Q: What does DFT (r2SCAN) give for monoclinic Au$_{2}$Pd$_{2}$In (C2/m)?
A: The electrical resistivity at 300 K is 5 micro-ohm cm.

Q: What does DFT-PBEsol give for tetragonal Ir$_{3}$In (I4/mmm)?
A: The electrical resistivity at 300 K is 37 micro-ohm cm.

Task: estimate the DFT (r2SCAN) result for YZrNi4Ga2 (P-6m2).
Answer: electrical resistivity at 300 K 26 micro-ohm cm

Q: What does DFT-PBEsol give for Y2Ir3Ga (R-3m)?
A: The electrical resistivity at 300 K is 35 micro-ohm cm.

Task: estimate the DFT-PBEsol result for Zr3C2 (R-3c).
Answer: electrical resistivity at 300 K 48 micro-ohm cm

Q: What does DFT (r2SCAN) give for CrB-type NbB (Cmcm)?
A: The electrical resistivity at 300 K is 10 micro-ohm cm.
In experiments on it, the resistivity is 64.5 μΩ cm (CrB type, ceramic, hot-pressed).

Q: What does DFT (r2SCAN) give for trigonal Ba$_{2}$SrIn$_{2}$ (P-3m1) (remark: doubtful)?
A: The electrical resistivity at 300 K is 112 micro-ohm cm.

Q: What does DFT-PBEsol give for tetragonal PdAuCu (I4mm) (with the lattice vectors of PdAuAg)?
A: The electrical resistivity at 300 K is 4 micro-ohm cm.

Q: What does DFT (r2SCAN) give for tetragonal VMo$_{2}$ (I4/mmm)?
A: The electrical resistivity at 300 K is 5 micro-ohm cm.

Q: What does DFT (r2SCAN) give for rhombohedral ScLiGa$_{2}$ (R-3m)?
A: The electrical resistivity at 300 K is 29 micro-ohm cm.

Q: What does DFT (r2SCAN) give for hexagonal Mg$_{3}$Ir$_{2}$RhSn$_{3}$ (P-62m)?
A: The electrical resistivity at 300 K is 23 micro-ohm cm.

Task: estimate the DFT (r2SCAN) result for hexagonal Ru$_{2}$Cu (P6$_{3}$/mmc).
Answer: electrical resistivity at 300 K 22 micro-ohm cm

Task: estimate the DFT (r2SCAN) result for B2 ruthenium aluminide (under uniaxial strain of -4.5% in the [111] direction).
Answer: electrical resistivity at 300 K 7 micro-ohm cm
Experiment gives unstrained RuAl (Pm-3m) a resistivity of 14.3 μΩ cm (polycrystal, 300 K, van der Pauw).

Task: estimate the DFT-PBEsol result for delafossite PtCoO$_{2}$ (+1.5% shear, axes [1-100] and [11-20]).
Answer: electrical resistivity at 300 K 4 micro-ohm cm
Experiment gives unstrained PtCoO2 (delafossite, R-3m) a resistivity of 2.1 μΩ cm (single crystal, in the basal plane, 295 K, four-probe a.c. transport).

Q: What does DFT-PBEsol give for trigonal Zr$_{2}$PdPt$_{3}$Al$_{2}$ (P3m1) (with the lattice vectors of Zr$_{2}$PdNi$_{3}$Al$_{2}$)?
A: The electrical resistivity at 300 K is 16 micro-ohm cm.

Task: estimate the DFT (r2SCAN) result for CaPd2GeSi (I4mm).
Answer: electrical resistivity at 300 K 21 micro-ohm cm